crystal & space group & system & functional & remark & result & measured \\
\hline
CuAl2-type FeGe2 & - & Fe-site Hf (HfFe), substitution level 1/8 & WC & doubtful & total magnetic moment per cell 8.204 Bohr magnetons & - \\
ZrMoS2Te2 & P3m1 & neutral Zr vacancy, 24-atom cell, from the pure elements & r2SCAN & doubtful: it includes the strain energy of another functional's geometry & formation enthalpy 3.94 eV & - \\
Al5P2AsSb2 & Imm2 & (100) surface, 4.1 Å film & HSE06 & - & mean NN distance 2.381 Å; extent of the slab's atomic coordinates along the surface normal 3.361 Å; shortest interatomic contact 2.286 Å & - \\
Cs5CuSb2 & R-3m & - & PBEsol & - & C13 4.45 GPa; C33 36.24 GPa; C44 3.03 GPa; Voigt-Reuss-Hill Poisson ratio ν_VRH 0.343; longitudinal sound velocity vl (polycrystalline) 2.109 km s⁻¹; S-wave velocity of the polycrystalline material 1.030 km s⁻¹ & - \\
Mn2Ge & P63/mmc & (10-10) surface, 14.2 Å film & r2SCAN & - & electronic DOS in a window of about ±0.2 eV centered on the Fermi energy 0.535 states/eV per atom; spin polarization near the Fermi level -2.42 %; largest local spin magnetic moment μ_spin 3.840 Bohr magnetons & - \\
Ni2In-type MnCoGe & - & - & r2SCAN & - & electronic DOS in a window of about ±0.4 eV centered on the Fermi energy 0.461 states/eV per atom; spin polarization near the Fermi level -9.56 %; largest local spin magnetic moment μ_spin 3.656 Bohr magnetons & ordered moment = 2.4 μB (hexagonal Ni2In-type, for Mn, NMR) \\
CsCu2Cl2I & P21/m & - & N12 & - & calculated largest eigenvalue gap in the neighborhood of the Fermi level 2.368 eV; calculated E_LUMO − E_HOMO 2.368 eV & - \\
Co2PtAl3 & - & (110) thin film, film thickness ~8 Å, plane indexed on the ordered lattice, Ru replacing the outermost Al atoms & r2SCAN & doubtful & vacuum work function 5.04 eV & - \\
Ta11Nb & C2/m & neutral Ta vacancy (VTa) (site 2 of 5), 36-atom host supercell & r2SCAN+SOC & - & electronic DOS in a window of about ±0.4 eV centered on the Fermi energy 1.252 states/eV per atom & - \\
NaSr2Ta3O9 & P-3m1 & neutral Na antisite on the Ta site (NaTa) (site 1 of 2), 45-atom supercell, referenced to the pure elements & HSE06 & doubtful: it includes the strain energy of another functional's geometry & formation enthalpy -0.71 eV & - \\
Zr8Sn2C4SbAs & Imm2 & - & MACE-MPA-0 (machine-learned potential) & - & ΔHf -0.86 eV/atom & - \\
Rb2Ag2ZrSe2Te2 & C2 & neutral Te antisite on the Ag site (TeAg) (site 2 of 2), 36-atom host supercell & r2SCAN & - & total magnetic moment per cell 1 Bohr magnetons; largest local spin magnetic moment μ_spin 0.157 Bohr magnetons & - \\
SrPt2CuGa & I-4m2 & (100) surface plane, film thickness 8.3 Å & HISS & - & electronic DOS in a window of about ±0.2 eV centered on the Fermi energy 0.329 states/eV per atom & - \\
Ba3Sr2Pd & Immm & (100) surface plane, film thickness 8.7 Å & LDA & - & electronic DOS in a window of about ±0.2 eV centered on the Fermi energy 1.005 states/eV per atom & - \\
Mg2YBiO6 & R3 & neutral Y vacancy (VY), 40-atom host supercell & PBEsol & - & total magnetic moment per cell 3 Bohr magnetons; largest local spin magnetic moment μ_spin 0.547 Bohr magnetons & - \\
K2NaFeO3 & Cmme & - & HSE06 & - & cell parameter a 6.218 Å; unit cell dimension b 11.03 Å; c lattice constant 6.671 Å & - \\
Ga7As2Sb5 & I-4m2 & neutral Sb vacancy (VSb) (site 2 of 3), 28-atom host supercell & r2SCAN & - & average outward displacement of the defect's nearest neighbors -0.271 Å; largest atomic shift in the host crystal 0.277 Å & - \\
Ni8Si & I4/mmm & neutral Si antisite on the Ni site (SiNi) (next to 10 Ni and 2 Si), 27-atom host supercell & PBEsol & - & electronic DOS in a window of about ±0.4 eV centered on the Fermi energy 1.254 states/eV per atom; spin polarization near the Fermi level -11.63 %; total magnetic moment per cell 2.801 Bohr magnetons; largest local spin magnetic moment μ_spin 0.170 Bohr magnetons & - \\
IrPtCo6Ni2 & Pm & - & r2SCAN & - & ρ 12.04 g/cc; mean NN distance 2.483 Å; cell parameter a 4.483 Å; unit cell dimension b 2.574 Å; c lattice constant 10.37 Å; conventional unit cell angle β 98.38 degrees & - \\
Hf3TiNi4Ga2Bi2 & C2 & - & r2SCAN & doubtful & me* 0.61 m_0 & - \\
Ba2ZnIn & - & (110) thin film, ≈14 Å thick, Ba → Sr substitution at the outermost Ba sites & r2SCAN & - & vacuum work function 2.95 eV & - \\
Mg2Ir3Sb & - & (10-10) thin film, film thickness ~8 Å, plane indexed on the ordered lattice, Cd replacing the outermost Mg atoms & HSEsol & - & vacuum work function 4.67 eV & - \\
Sc2InN3 & Pmmm & neutral Sc vacancy (site 2 of 3), 48-atom cell & mBEEF & doubtful: the moment doesn't fit the electron count, so bands are partly filled on this k-mesh & total magnetic moment per cell 2.433 Bohr magnetons; largest local spin magnetic moment μ_spin 0.326 Bohr magnetons & - \\
VNi2Si3 & P-4m2 & neutral interstitial C (C_{i}), 24-atom host supercell & PBEsol & - & electronic DOS in a window of about ±0.4 eV centered on the Fermi energy 0.543 states/eV per atom & - \\
Be5Zn5S8Te2 & Cm & Zn-site Au (AuZn) (site 3 of 5), substitution level 1/10 & PBEsol & - & substitutional energy 1.85 eV & - \\
In2Ga4Te5Se & - & sheet & r2SCAN+D4 & doubtful & IP 5.31 eV & - \\
Sc6Ir5Pt & Cmmm & (010) surface, 19.9 Å film & mBEEF & - & electronic DOS in a window of about ±0.2 eV centered on the Fermi energy 0.562 states/eV per atom & - \\
Zr2Ru3PdSi3 & Amm2 & (110) surface plane, film thickness 5.3 Å & r2SCAN & - & vacuum work function 3.89 eV & - \\
Ti4ZnGe7 & I-4m2 & neutral Zn vacancy (VZn), 48-atom supercell, referenced to the pure elements & HSE06 & doubtful: it includes the strain energy of another functional's geometry & formation enthalpy 1.41 eV & - \\
Zr2CoGa3 & - & (10-10) thin film, film thickness ~9 Å, plane indexed on the ordered lattice, Al replacing the outermost Ga atoms & HSE06 & - & vacuum work function 3.76 eV & - \\
Pt & - & (311) surface plane, film thickness 3.5 Å & BEEF-vdW & - & electronic DOS in a window of about ±0.2 eV centered on the Fermi energy 2.041 states/eV per atom & - \\
Mg2SeI2 & P-3m1 & sheet, 1 layer & HSE06+BSE & - & electron–hole binding energy of the lowest direct excitonic state 0.665 eV; EX (lowest bright state) 3.284 eV & - \\